Calculations on tin incorporated on the antimony sublattice (site 4 of 5) in In2Ga4AsSb5 (Pm, no. 6) (10% Sn doping) with r2SCAN yield a lattice constant a of 7.546 Å, a lattice constant b of 4.357 Å, a lattice constant c of 10.88 Å, a mean distance from the doped site to its 4 nearest neighbours of 2.718 Å and a change in volume per atom of -0.347 %.
With r2SCAN, we obtain for TiO2 (P6222) a lattice constant a of 5.720 Å and a lattice constant c of 6.286 Å.
With PBEsol, we obtain for zinc incorporated on the gallium sublattice (next to 1 As and 3 Sb) in Ga5P2AsSb2 (R3m, no. 160) (6.67% Zn doping) a lattice constant a of 4.038 Å, a lattice constant c of 50.29 Å, a mean distance from the doped site to its 4 nearest neighbours of 2.504 Å and a change in volume per atom of -0.825 %.
As measured, KBi2 (Fd-3m) has a = 9.501 Å (C15). Calculations on C15 KBi2 with PBE yield a lattice constant a of 9.614 Å.
As measured, CdSe (F-43m) has a = 6.077 Å (zinc blende) and a density of 5.74 g/cm³ (zincblende, 300 K). With LDA, we obtain for zinc-blende CdSe (F-43m) a lattice constant a of 6.024 Å, a density of 5.814 g/cm³, a mean distance to the nearest neighbour of 2.609 Å and a mean distance from Se to its 4 nearest neighbours of 2.609 Å.
With r2SCAN, we obtain for antimony incorporated on the silicon sublattice (site 3 of 3) in ordered Ge0.625Si0.375 (P3m1, no. 156) (8.33% Sb doping) a lattice constant a of 3.978 Å, a lattice constant c of 12.92 Å, a mean distance from the doped site to its 4 nearest neighbours of 2.625 Å and a change in volume per atom of 2.362 %.
With PBEsol, we obtain for WMoN2 (P3m1) a lattice constant a of 5.677 Å and a lattice constant c of 5.675 Å.
Calculations on a (001) film of Ti (about 12 Å thick) with PBE yield a lattice constant a of 2.902 Å, a mean distance to the nearest neighbour of 2.828 Å and a height between the outermost atoms of 10.10 Å.
With rev-vdW-DF2, we obtain for NbWS4 (Cm, no. 8) a lattice constant a of 12.18 Å, a lattice constant b of 3.251 Å, a lattice constant c of 5.647 Å, a density of 6.094 g/cm³, a mean distance to the nearest neighbour of 2.427 Å and a β of the conventional cell of 99.02 °.
Calculations on nickel incorporated on the iron sublattice in MnFe2Co (P2/m, no. 10) (25% Ni doping) with PBE yield a lattice constant a of 2.488 Å, a lattice constant b of 4.036 Å, a lattice constant c of 4.716 Å, a mean distance from the doped site to its 8 nearest neighbours of 2.482 Å and a change in volume per atom of 2.288 %.
Calculations on tellurium incorporated on the iodine sublattice in TlI (Fm-3m, no. 225) (1-in-16 replacement) with PBE yield a lattice constant a of 7.065 Å, a mean distance from the doped site to its 6 nearest neighbours of 3.358 Å and a change in volume per atom of -2.133 %.
Calculations on a two-dimensional structure of BP with PBE yield a lattice constant a of 3.215 Å and a height between the outermost atoms of 0.000 Å.
In experiments on Ni2TlS2 (I4/mmm), a = 3.792 Å (X-ray diffraction). Calculations on Ni2TlS2 (I4/mmm, no. 139) with PBEsol yield a lattice constant a of 3.718 Å and a lattice constant c of 12.54 Å.
Calculations on Si substituting for N (next to 4 Ga) in Ga2AlN2As (P3m1) (1 in 8) with PBEsol yield a lattice constant a of 3.465 Å, a lattice constant c of 8.866 Å, a mean distance from the doped site to its 4 nearest neighbours of 2.267 Å and a change in volume per atom of 5.785 %.
Calculations on MgZn5O6 (Cm, no. 8) with PBE yield a lattice constant a of 11.98 Å, a lattice constant b of 3.289 Å, a lattice constant c of 7.751 Å, a density of 5.027 g/cm³, a mean distance to the nearest neighbour of 1.995 Å and a β of the conventional cell of 104.6 °.
With r2SCAN, we obtain for sulfur incorporated on the oxygen sublattice (site 2 of 4) in HfZr2TiO8 (P2, no. 3) (1-in-32 replacement) a lattice constant a of 5.579 Å, a lattice constant b of 5.589 Å, a lattice constant c of 5.914 Å, a mean distance from the doped site to its 3 nearest neighbours of 2.435 Å and a change in volume per atom of 1.110 %.
With PBEsol, we obtain for sulfur incorporated on the nitrogen sublattice (next to 1 Al and 3 Ga) in Ga3AlN2P2 (P3m1, no. 156) (25% S doping) a lattice constant a of 3.558 Å, a lattice constant c of 11.93 Å, a mean distance from the doped site to its 4 nearest neighbours of 2.370 Å and a change in volume per atom of 7.680 %.
When Cs2NaLaCl6 (Fm-3m) is measured, a = 10.992 Å (X-ray powder diffraction). With PBEsol, we obtain for elpasolite Cs2NaLaCl6 a lattice constant a of 10.90 Å.
With PBEsol, we obtain for CoNiSi4 (P4/mmm, no. 123) a lattice constant a of 3.769 Å, a lattice constant c of 5.339 Å, a density of 5.036 g/cm³, a mean distance to the nearest neighbour of 2.300 Å and a shortest distance between two atoms of 2.296 Å.
With r2SCAN, we obtain for Pb2ZrTiO6 (P4mm, no. 99) a lattice constant a of 5.658 Å, a lattice constant c of 4.301 Å, a density of 7.833 g/cm³, a mean distance to the nearest neighbour of 2.043 Å and a mean distance from Pb to its 4 nearest neighbours of 2.527 Å.
With PBEsol, we obtain for hafnium incorporated on the titanium sublattice in TiSiC2 (R3m, no. 160) (-1% biaxial strain in the (0001) plane (indexed on the ordered cell), 1 in 16) a lattice constant a of 3.138 Å, a lattice constant c of 16.14 Å, a mean distance from the doped site to its 4 nearest neighbours of 2.107 Å and a change in volume per atom of 0.398 %.
With PBE, we obtain for arsenic incorporated on the silicon sublattice (site 2 of 2) in Ge6Si (Cm, no. 8) (1-in-6 replacement) a lattice constant a of 7.041 Å, a lattice constant b of 4.072 Å, a lattice constant c of 23.23 Å, a mean distance from the doped site to its 4 nearest neighbours of 2.558 Å and a change in volume per atom of 0.962 %.
Calculations on ordered Zr0.6Ti0.4C (C2/m, no. 12) with PBE yield a lattice constant a of 10.21 Å, a lattice constant b of 4.586 Å, a lattice constant c of 7.213 Å, a density of 5.962 g/cm³, a mean distance to the nearest neighbour of 2.243 Å and a β of the conventional cell of 134.9 °.
Calculations on IrRh2Sn (I4/mmm, no. 139) with PBEsol yield a lattice constant a of 3.964 Å and a lattice constant c of 7.647 Å.
With PBEsol, we obtain for gold incorporated on the zinc sublattice (site 3 of 6) in Zn6S4SeTe (P3m1, no. 156) (1-in-18 replacement) a lattice constant a of 3.886 Å, a lattice constant c of 19.45 Å, a mean distance from the doped site to its 4 nearest neighbours of 2.547 Å and a change in volume per atom of 0.325 %.
Calculations on tungsten incorporated on the titanium sublattice in TiHfCN (P4/mmm, no. 123) (1-in-8 replacement) with PBE yield a lattice constant a of 3.134 Å, a lattice constant c of 4.504 Å, a mean distance from the doped site to its 6 nearest neighbours of 2.238 Å and a change in volume per atom of -0.033 %.
With PBE, we obtain for Sn substituting for Sb (site 2 of 2) in Sb2FeGaO6 (R3) (1 in 6) a lattice constant a of 5.572 Å, a lattice constant c of 14.22 Å, a mean distance from the doped site to its 3 nearest neighbours of 2.112 Å and a change in volume per atom of -4.747 %.
With r2SCAN, we obtain for zinc incorporated on the palladium sublattice (12-fold site) in Pd5CdAs (P4/mmm, no. 123) (5% Zn doping) a lattice constant a of 4.029 Å, a lattice constant c of 6.975 Å, a mean distance from the doped site to its 12 nearest neighbours of 2.832 Å and a change in volume per atom of -0.174 %.
Calculations on K2MnPI (Ima2, no. 46) with PBE (remark: not the ground state) yield a lattice constant a of 6.696 Å, a lattice constant b of 7.611 Å and a lattice constant c of 13.53 Å.
Calculations on B substituting for Si in stannite Cu2HgSiTe4 (I-42m) (1 in 4) with PBEsol yield a lattice constant a of 6.055 Å, a mean distance from the doped site to its 4 nearest neighbours of 2.306 Å and a change in volume per atom of -2.366 %.
With PBEsol, we obtain for As substituting for Se in pyrite-type ZnSe2 (Pa-3) (1 in 16) a lattice constant a of 6.236 Å, a mean distance from the doped site to its 4 nearest neighbours of 2.481 Å and a change in volume per atom of -0.384 %.
In the lab, K2PtBr6 (Fm-3m) shows a = 10.293 Å (experimental value quoted from Wruk et al.) and a density of 4.66 g/cm³. With r2SCAN, we obtain for cubic K2PtBr6 a lattice constant a of 10.37 Å, a density of 4.489 g/cm³, a mean distance to the nearest neighbour of 2.746 Å and a shortest distance between two atoms of 2.484 Å.